[DFT (r2SCAN)] MnFe2Al3 in P4/mmm, at 12 GPa (remark: without LO-TO splitting): highest Γ-point phonon frequency = 394 cm-1
[PET-OMat-S (machine-learned potential)] MgNiCuSn in F-43m (remark: without LO-TO splitting): highest Γ-point phonon frequency = 254 cm-1
[hybrid DFT (HSE06)] MnCo2Sn in Fm-3m (remark: doubtful; without LO-TO splitting): highest Γ-point phonon frequency = 226 cm-1
[DFT-LDA] Sn8PbSi in I-4 (remark: without LO-TO splitting): highest Γ-point phonon frequency = 320 cm-1
[hybrid DFT (HSE06)] ZnGa2Se4 (zinc gallium selenide) in P-42m (remark: without LO-TO splitting): highest Γ-point phonon frequency = 274 cm-1 [measured: ZnGa2Se4 (alloy, I-42m): highest zone-centre phonon = 260.4 cm⁻¹ (room-temperature Raman)]
[DFT (PBEsol)] Sr2Ag8ZnHg in P-6m2 (remark: without LO-TO splitting): highest Γ-point phonon frequency = 216 cm-1
[PET-OMat-S (machine-learned potential)] Sr2MgSb2 in Cmc21 (remark: without LO-TO splitting): highest Γ-point phonon frequency = 240 cm-1
[DFT (PBEsol)] Na2LiN9 in C2/m (remark: without LO-TO splitting): highest Γ-point phonon frequency = 2254 cm-1